At the GGA-PBEsol level, Mg4As2Te (P-6m2, no. 187) shows a calculated density of 3.027 g/cm^3, a nearest-neighbor distance averaged over all atoms of 2.584 Å, an a of 4.622 Å, a cell length c of 11.11 Å and a ⟨d_NN⟩ (Te site, 5-fold coordination) of 2.778 Å. At the GGA-PBEsol level, a 2D sheet of GeBi2Te4 shows a lowest zone-centre optic mode frequency (negative when imaginary) of 31.50 1/cm. At the PBE0@PBE level, CaHfO2S (P4/mmm, no. 123) (under 6 GPa pressure) shows a theoretical smallest direct gap of 4.826 eV. At the SevenNet-l3i5 (machine-learned potential) level, La2ZnO4 (Cmce, no. 64) shows a lowest zone-centre optic mode frequency (negative when imaginary) of -57.73 1/cm. At the GGA-PBEsol level, Pb2STe (P4/mmm, no. 123) shows a relative energy vs. the P3m1 polymorph of 14.50 meV per atom. According to CHGNet 0.3.0 (machine-learned potential), Ba2FeNbO6 (Amm2, no. 38) (-1% biaxial strain parallel to (001)) has a volume per atom of 13.9 Å³/atom. At the GGA-PBE level, Cu3AsS4 (Pmn21) (+0.5% biaxial strain in the (001) plane) shows a volume per atom of 18.8 Å³/atom. Measurements on unstrained Cu3AsS4 (Pmn21) find a volume of 18.46 Å³/atom (diffraction). According to GGA-PBEsol, Al2Cu (P-3m1, no. 164) (+1% [1-100] uniaxial strain) has a mean transverse strain ε_trans of -0.255 %. According to GGA-PBEsol, MnHgSSe (P3m1, no. 156) has a maximum site-projected spin moment of 4.033 μB. According to r²SCAN+D3(BJ), Sc3B5N8 (P3m1) has a ΔE_f of -0.51 eV atom⁻¹. At the r²SCAN level, KCo2Zn9 (P6/mmm) (at 9 GPa) shows a density of states N(E) averaged over approximately E_F ± 0.4 eV of 0.613 states/eV per atom. According to r²SCAN+rVV10, KLaZr2O6 (I-42m, no. 121) (-1.2% biaxial strain parallel to (001)) has a hole effective mass m_h* harmonically averaged over directions of 1.331 mₑ. At the rev-vdW-DF2 level, W2STe3 (P-3m1, no. 164) (remark: doubtful: the gap is so narrow that the bands may be crossed or inverted) shows a theoretical energy gap of 0.05 eV. At the GGA-PBEsol level, Li3Sb (Fm-3m, no. 225) shows a volume per atom of 17.2 Å³/atom. As measured, it has a volume of 17.75 Å³/atom (diffraction). According to DFT-LDA, Na3BiO4 (I-42m) (remark: doubtful) has a hole effective mass m_h* harmonically averaged over directions of 5.001 mₑ. According to PET-MAD-S 1.6 (machine-learned potential), NbVN2 (P3m1, no. 156) (+2% [1-100] uniaxial strain) has a volume per atom of 11.9 Å³/atom. According to GGA-PBE, β-Si3N4 (P6_3/m, no. 176) (uniaxial ε_[1-100] = +3.6%, ε_⊥ = 0) (remark: without LO-TO splitting) has a highest-frequency Γ mode without LO–TO splitting of 987 1/cm. As measured, unstrained Si3N4 (beta, P63/m) has a highest zone-centre phonon of 1045 cm⁻¹ (ceramic, 300 K, micro-Raman). According to DFT-LDA, a 2D sheet of SnSe (in the GeSe lattice) has a conduction band minimum below the vacuum level of 3.43 eV. At the PET-OMat-S (machine-learned potential) level, CaCd2P2 (P-3m1, no. 164) (-2% biaxial strain parallel to (0001)) shows a strain energy per atom of 7.669 meV per atom and an average in-plane normal stress (+ tensile, − compressive) of -2.818 GPa. According to MACE-MPA-0 (machine-learned potential), CaHf2Pb2 (P4/nmm, no. 129) has a ΔE_f of 0.19 eV atom⁻¹. At the PET-OMat-S (machine-learned potential) level, Hf3Nb3CN5 (P3m1, no. 156) shows a ΔE_f of -1.30 eV atom⁻¹. According to r²SCANh, Hg2SeTe (P3m1, no. 156) (remark: doubtful: the k-mesh, or the interpolation on it, may be too coarse) has a theoretical energy gap of 0.23 eV. At the r²SCAN level, CsVBr3 (P6_3/mmc, no. 194) (+1.5% biaxial strain parallel to (10-10)) (remark: not the ground state) shows a lowest zone-centre optic mode frequency (negative when imaginary) of 27.83 1/cm. At the MACE-MPA-0 (machine-learned potential) level, Sc2InHf2N5 (R-3m, no. 166) (-2% [11-20] uniaxial strain) shows a strain energy per atom of 5.249 meV per atom and a uniaxial stress (tension positive) of -6.295 GPa.